DFT results

With PBEsol, we obtain for Al3BP3Sb (space group Amm2, no. 38) a polycrystalline longitudinal elastic wave velocity vl of 6.937 km s⁻¹, a transverse elastic wave velocity in the polycrystal of 3.964 km s⁻¹ and a Debye temperature derived from elastic moduli of 484.0 K.

Calculations on MgZn3W4O16 (space group P2, no. 3) with HSE06 yield a theoretical band gap of 4.48 eV.

With r2SCAN, we obtain for CaLaIr (space group I4mm) a ħω_p (directional average) of 2.842 eV, a bare in-plane plasma frequency ωp,ab of 3.248 eV, an ωp ∥ c of 1.770 eV, a direction-averaged ρλ of 27.82 10⁻¹⁶ Ω m², a basal-plane resistivity scaling figure of merit (ρ0λ) of 21.33 10⁻¹⁶ Ω m² and a c-axis resistivity–mean free path product of 71.13 10⁻¹⁶ Ω m².

With PBEsol, we obtain for InBi (space group P4/nmm, no. 129) (+0.75% shear strain between [100] and [001]) a theoretical band gap of 0.00 eV.

As measured, unstrained Ag (Fm-3m) has a volume of 17.06 Å³/atom (diffraction). With SCC-DFTB (tight binding), we obtain for fcc Ag (+2% uniaxial strain along [110]) an atomic volume of 19.3 Å^3/atom.

Calculations on SrPd4In (space group F-43m) with HSE06 yield a DOS near EF (about ±0.2 eV) of 0.346 states/eV per atom.

Calculations on tetragonal perovskite SrHfO3 (+2% biaxial strain in the (001) plane) with HSE06+BSE yield an exciton binding energy (lowest direct state) of 0.556 eV and a refractive index at λ = 589 nm from the Bethe–Salpeter equation of 2.125.

Calculations on Ba2SrRuO6 (space group I4/m, no. 87) with PBEsol+SOC (remark: not the ground state) yield a total magnetic moment per atom of 0.20 μB/atom.

Calculations on CsCaP (space group P-62m, no. 189) with HSE06 yield a theoretical band gap of 0.20 eV.

With WC, we obtain for TaNb3C2N2 (space group P3m1, no. 156) a DOS near EF (about ±0.2 eV) of 0.515 states/eV per atom.

Calculations on In4NP2As (space group P-4m2, no. 115) with r2SCAN yield an E_f of -0.19 eV/atom.

Calculations on InAl3AsSb3 (space group Cm, no. 8) with SevenNet-0 (machine-learned potential) yield a frequency of the lowest Γ-point optical mode (negative values denote imaginary frequencies) of 47.82 cm-1.

With MACE-MPA-0 (machine-learned potential), we obtain for VMo3 (space group P4/mmm) an arithmetic mean of the Voigt and Reuss shear moduli of 97.24 GPa, a VRH Young's modulus of 262.5 GPa, an elastic modulus C11 of 412.3 GPa, an elastic modulus C12 of 275.8 GPa, an elastic modulus C13 of 185.9 GPa and an elastic modulus C33 of 504.3 GPa.

With r2SCAN+rVV10, we obtain for Zr3C2 (space group R-3m, no. 166) an E_f of -0.91 eV/atom.

Calculations on TiTaMo2 (space group F-43m, no. 216) with PET-OMat-S (machine-learned potential) yield an arithmetic mean of the Voigt and Reuss shear moduli of 32.52 GPa, a VRH Young's modulus of 92.37 GPa, an elastic modulus C11 of 253.0 GPa, an elastic modulus C12 of 163.2 GPa, an elastic modulus C44 of 26.14 GPa and a Poisson's ratio (Voigt–Reuss–Hill average) of 0.420.

Calculations on Y2Ni8SnGe (space group Immm, no. 71) with PET-OMat-S (machine-learned potential) yield a bulk modulus of 138 GPa.

With HSE06, we obtain for BaSrMgB2S6 (space group Cm) (+1% biaxial strain in the (100) plane) a theoretical minimum direct energy gap of 2.712 eV.

With r2SCAN, we obtain for Ti3VC3N (space group R3m, no. 160) an E_f of -1.18 eV/atom.

Calculations on MgTi2O4 spinel (space group Fd-3m, no. 227) (+2% biaxial strain in the (110) plane) with LDA yield an atomic volume of 10.6 Å^3/atom.

Calculations on CGeSi4 (space group P3m1, no. 156) with PBEsol yield an atomic volume of 17.1 Å^3/atom.

With r2SCAN, we obtain for Mg3Zn2O5 (space group R-3m) (at 6 GPa) an atomic volume of 9.2 Å^3/atom.

Calculations on NaAgCaSnS4 (space group I-4, no. 82) with DD-r2SCANH+SOC yield a theoretical band gap of 3.43 eV.

Calculations on Sn2CGe (space group P3m1, no. 156) with LDA yield an atomic volume of 20.7 Å^3/atom.

Calculations on Cd4O3S (space group I-42m, no. 121) (at 12 GPa) with HSE06 yield a theoretical band gap of 1.34 eV.